Simulation summary

ZnCrO(PO4) (space group C2/c) was studied in hybrid DFT (HSE06), where its magnitude of the largest Cr magnetic moment within atomic spheres equals 2.38 μ_B.
Within hybrid DFT (HSE06), LaU2O6 (space group P21) is found to have a magnitude of the largest U magnetic moment within atomic spheres of 1.62 μ_B.
Within hybrid DFT (HSE06), BaSrNiWO6 (space group F-43m) is found to have a magnitude of the largest Ni magnetic moment within atomic spheres of 1.74 μ_B.
Bi2CoTiO6 (space group Pm) was studied in hybrid DFT (HSE06), where its magnitude of the largest Co magnetic moment within atomic spheres equals 2.52 μ_B.
iron vanadate (FeVO4) (space group Imma) was studied in hybrid DFT (HSE06), where its magnitude of the largest Fe magnetic moment within atomic spheres equals 4.04 μ_B. In experiments on FeVO4 (P-1), the ordered moment is 4.51 μB (for Fe, the largest of three sites, along the ellipse's major axis, at 2 K, by neutron diffraction).
Ba2FeWO6 (space group R-3m) was studied in hybrid DFT (HSE06), where its magnitude of the largest Fe magnetic moment within atomic spheres equals 3.48 μ_B. In the lab, Ba2FeWO6 (I4/m) shows an ordered moment of 3.49 μB (for Fe, 10 K, neutron powder diffraction).
Ba2TiVS6 (space group P-3m1) was studied in hybrid DFT (HSE06), where its magnitude of the largest V magnetic moment within atomic spheres equals 0.82 μ_B.
KMo2(P2O7)2 (space group P-1) was studied in hybrid DFT (HSE06), where its magnitude of the largest Mo magnetic moment within atomic spheres equals 1.76 μ_B.